- barium nickel germanide BaNiGe$_2$ in Cmcm: r2SCAN meta-GGA bulk modulus 68 GPa
- orthorhombic perovskite SrZrO$_3$ in Pnma: the RPA on the volume (on r²SCAN's orbitals) volume by the RPA 13.79 Å³ per atom; vs measured: volume 13.79 Å³/atom (diffraction)
- ZnIn2SiN4 in I-42m: r2SCAN meta-GGA shear modulus 79 GPa, Young's modulus 206 GPa
- Sb$_2$Te$_3$ in Pnma: r²SCAN+rVV10 density 6.18 g/cm³, energy above competing phases 29 meV/atom, cohesive energy 2.72 eV/atom; vs measured: Sb2Te3 (R-3m): density 6.57 g/cm³, cohesive energy 2.53 eV per atom (heats of formation)
- magnesium vanadium oxide MgVO$_3$ in P$\bar{1}$: r2SCAN meta-GGA density 4.12 g/cm³, energy above competing phases 23 meV/atom, cohesive energy 5.77 eV/atom
- yttrium molybdenum oxide Y$_6$MoO$_{12}$ in R$\bar{3}$: r2SCAN meta-GGA shear modulus 71 GPa, Young's modulus 185 GPa
- ErTaO4 in P2/c: HSE06 hybrid DFT (remark: 4f levels left out) calculated least direct gap 6.14 eV
- bismuth sulfide BiS$_2$ in C2/m: rev-vdW-DF2 formation energy -0.35 eV per atom
- calcium aluminum phosphide Ca$_3$Al$_2$P$_4$ in C2/c, (20$\bar{1}$) surface plane: r2SCAN meta-GGA surface energy 0.80 J/m²
- (0001)-oriented CaB$_2$C$_6$ surface in P6/mmm: r2SCAN meta-GGA work function 2.51 eV
- barium tin ruthenium oxide Ba3SnRuO7 in Cmcm: PBEsol+DMFT at 600 K magnetic ions' share of the states at the poorer edge of the gap by DMFT, taken as 0 if there is no gap or a wide band sets it 76 %
- half-Heusler TiPtSn in F$\bar{4}$3m: r²SCAN+rVV10 shear modulus 64.2 GPa, Young's modulus 169 GPa
- SmRh2Ge2 in I4/mmm: r2SCAN meta-GGA density 9.38 g/cm³, energy above competing phases -69 meV/atom, states at Fermi level 0.52 per eV per atom
- ScOs2Si2 in I4/mmm, (001) surface: r2SCAN meta-GGA surface energy 1.54 J/m²
- (110)-oriented AgCuZnGeTe$_4$ surface in I$\bar{4}$: r²SCAN+rVV10 surface energy 0.49 J/m²
- intermetallic SrGaSn in P6$_3$/mmc: r2SCAN meta-GGA bulk modulus 43 GPa